orthorhombic perovskite SrNbO₃; DFT (PBEsol); volume per atom: 12.9 Å³/atom [experimental value: volume 13.07 Å³/atom (diffraction)]
Cd₃PSb (space group Pmm2, orthorhombic), -1% isotropic strain within the (001) plane; PET-OMat-S (machine-learned potential); volume per atom: 27.7 Å³/atom
ZrPbSi2Ge4 (space group Pm); DFT (PBE); volume per atom: 22.9 Å³/atom
Ag₂ZnPbS₄ (space group I4̄2m, tetragonal), +2.4% isotropic strain within the (100) plane; DFT (PBE); volume per atom: 24.6 Å³/atom
omega-phase Ti, -1.6% isotropic strain within the (112̄0) plane; DFT-LDA; volume per atom: 15.6 Å³/atom [experimental value: unstrained Ti (P63/mmc): volume 17.66 Å³/atom (diffraction)]
PdNiSn₂ (space group Pmc2₁, orthorhombic); SevenNet-l3i5 (machine-learned potential); volume per atom: 18.5 Å³/atom
Ga₅Sc₃N₈ (space group P3m1, trigonal); DFT (PBE); volume per atom: 12.8 Å³/atom
B₂NP (space group P6̄m2, hexagonal); r²SCAN+D3(BJ); volume per atom: 13.2 Å³/atom
gamma-SnF₂ (space group P4₁2₁2, tetragonal), +1% isotropic strain within the (001) plane; PET-OMat-S (machine-learned potential); volume per atom: 19.7 Å³/atom [experimental value: unstrained SnF2 (P212121): volume 18.11 Å³/atom (diffraction)]
zinc-blende AlP (space group F4̄3m, cubic), P = 3 GPa; GFN1-xTB (tight binding); volume per atom: 20.7 Å³/atom
fluorite-type SnO₂ (space group Fm3̄m, cubic); DFT (PBE); volume per atom: 11.3 Å³/atom [experimental value: SnO2 (P42/mnm): volume 11.91 Å³/atom (diffraction)]
Re₂S₃Se (space group P6̄m2, hexagonal); rev-vdW-DF2; volume per atom: 18.0 Å³/atom
KGaF₄ (space group I4/mcm, tetragonal); DFT (PBE); volume per atom: 16.0 Å³/atom [experimental value: KGaF4 (Pnma): volume 14.56 Å³/atom (diffraction)]
hcp Rh; DFT (r2SCAN); volume per atom: 13.8 Å³/atom [experimental value: Rh (Fm-3m): volume 13.75 Å³/atom (diffraction)]
HgZnSe₂ (space group P3m1, trigonal), -0.8% isotropic strain within the (101̄0) plane; MACE-MPA-0 (machine-learned potential); volume per atom: 26.9 Å³/atom
In₆AlBN₂P₆ (space group Imm2, orthorhombic); PET-OMAD-S+D3(BJ) (machine-learned potential); volume per atom: 19.6 Å³/atom
Pd₃Sb (space group I4̄, tetragonal); PET-OMat-S (machine-learned potential); volume per atom: 17.4 Å³/atom
Gd₂MnAlO₆ (space group R3̄, rhombohedral), P = 8 GPa; DFT (PBE); volume per atom: 10.7 Å³/atom
CdZnSn₂O₆ (space group R3, rhombohedral), uniaxial strain ∥ [112̄0]: -0.5%; PET-OMAD-S (machine-learned potential); volume per atom: 12.1 Å³/atom
Ga₂PN (space group P4̄m2, tetragonal); PBE+D4; volume per atom: 15.5 Å³/atom
PtCu2Al3 (space group Fmm2); DFT (r2SCAN); volume per atom: 14.0 Å³/atom
CrNbS4 (space group P-6m2), +1.2% biaxial strain in the (0001) plane; rVV10 (remark: doubtful); volume per atom: 18.8 Å³/atom
HfTiVN₃ (space group P3m1, trigonal), P = 8 GPa; DFT (PBEsol); volume per atom: 9.5 Å³/atom
NaCl-type BaSe, P = 0.5 GPa; DFT (r2SCAN); volume per atom: 36.7 Å³/atom [experimental value: BaSe (Fm-3m) at ambient pressure: volume 35.94 Å³/atom (diffraction)]